Ge2 Mn5 Pd13 [No. 38]
functional: DFT (PBE)
formation energy per atom: -0.34 eV/atom

ErTaO4 [P2/c]
functional: r2SCAN meta-GGA
mean atomic volume: 12.0 Å³/atom
measured: volume 12.17 Å³/atom (diffraction)

Cd1 F6 Li1 V1 [No. 163]
functional: r2SCAN+rVV10
calculated density: 4.41 g/cm^3
energy relative to competing phases: 7 meV atom⁻¹
cohesive energy per atom: 4.49 eV/atom

cubic cesium silver antimony chloride
functional: r2SCAN meta-GGA
mean atomic volume: 30.7 Å³/atom
measured: volume 30.32 Å³/atom (213 K, diffraction)

NiCl₃ (nickel trichloride) [No. 148]
functional: r2SCAN+rVV10
remark: the magnetic order is undecided
maximum local moment m_max: 1.43 μ_B
saturation magnetization: 0.00 T
energetic preference for ferromagnetism over the lowest-lying alternative ordering: -0.6 meV per magnetic atom

B2 F8 Li1 Na1 [No. 164]
functional: DFT (PBE)
calculated density: 2.29 g/cm^3
energy relative to competing phases: 20 meV atom⁻¹
cohesive energy per atom: 4.98 eV/atom

Co1 H4 Na1 [No. 63]
functional: r2SCAN meta-GGA
calculated density: 3.00 g/cm^3
energy relative to competing phases: 93 meV atom⁻¹
cohesive energy per atom: 2.60 eV/atom

Bi1 K1 O7 P2 [No. 1]
functional: r2SCAN meta-GGA
optical dielectric constant calculated with r2SCAN: 2.90

Be4 Fe1 Ti1 [No. 65]
functional: r2SCAN meta-GGA
mean atomic volume: 10.1 Å³/atom

Pt1 Sn1 Zr1 [No. 190]
functional: r2SCAN meta-GGA
total magnetic moment per atom: 0.00 μ_B/atom

cubic BaFeO3 [Pm-3m]
functional: r2SCAN+U
maximum local moment m_max: 3.60 μ_B
saturation magnetization: 0.75 T
Fermi-level spin polarization magnitude: 62 %
energetic preference for ferromagnetism over the lowest-lying alternative ordering: 30 meV per magnetic atom
measured: saturation moment per atom 0.7 μB (cubic perovskite, powder, in a saturating field, magnetisation)

Cu2 Rb2 Se4 Ti1 [No. 16]
functional: HSE06 hybrid DFT
theoretical band-gap energy: 1.76 eV

As1 Co2 O6 [No. 136]
functional: DFT (PBE)
mean atomic volume: 9.1 Å³/atom

Rb2CaBeF6 [Fm-3m]
functional: HSE06 hybrid DFT
theoretical band-gap energy: 9.78 eV

LiLuO2 [I41/amd]
functional: HSE06 hybrid DFT
formation energy per atom: -3.02 eV/atom

FeRh2Cd [Fm-3m]
functional: r2SCAN meta-GGA
formation energy per atom: -0.14 eV/atom